Calculations on spinel Zr₃N₄ with r2SCAN yield an ε_∞ of 8.93, a min ω_opt(Γ) of 78 cm⁻¹ and a top of the phonon spectrum at Γ with the LO–TO correction applied of 784 cm⁻¹.

Calculations on the (010) monoclinic CeMgZr₃N₆ surface (P2₁/m, monoclinic) with r2SCAN yield a specific surface energy of 1.49 J m-2.

With HSE06, we obtain for rhombohedral (CH₄)₃(S₆) (R3, rhombohedral) a calculated smallest direct gap of 3.79 eV.

With r2SCAN, we obtain for tetragonal BeZn₂ (P4/mmm, tetragonal) a density of 5.69 g/cm3, a cohesive energy E_c of 2.15 eV per atom and a total density of states (TDOS) at E_F of 0.186 per eV per atom.

Calculations on anatase TiO₂ (I4₁/amd, tetragonal) with r2SCAN+U yield an incompressibility of 198 GPa. Experiment gives it a bulk modulus of 190 GPa (anatase, 298 K, isothermal).

Calculations on orthorhombic AgCu₂TaTe₂S₂ (Cmm2, orthorhombic) with r2SCAN yield an incompressibility of 33 GPa.

Calculations on monoclinic Hf₈Pt₈In₄Sb₄H (P2, monoclinic) (NM calculation) with r2SCAN yield a density of 12.72 g/cm3, a cohesive energy E_c of 5.69 eV per atom and a total density of states (TDOS) at E_F of 0.112 per eV per atom.

With r2SCAN+rVV10, we obtain for the (110) tetragonal ordered In₀.₅Al₀.₅S surface (I4/mcm, tetragonal) an ionization potential (IP) of 5.16 eV.

With PBEsol, we obtain for the (201) surface of CaNi4Al (Cmmm) (no spin) a specific surface energy of 1.82 J m-2.

Calculations on orthorhombic VNi₃ (Pmmn, orthorhombic) with r2SCAN yield a mean atomic volume of 10.9 Å3/atom. When VNi3 (I4/mmm) is measured, the volume is 11.14 Å³/atom (diffraction).

With HSE06+D3, we obtain for Ag2InAlTe4 (I-42m) a magnetic moment per atom of 0.00 Bohr magnetons per atom.

Calculations on Co8UO4(SO4)7 (Cmm2) with r2SCAN+U yield a maximum local moment m_max of 2.61 μB, a net magnetization of 0.00 T and a FM stabilisation energy against the most favourable competing order of -6 meV per magnetic atom.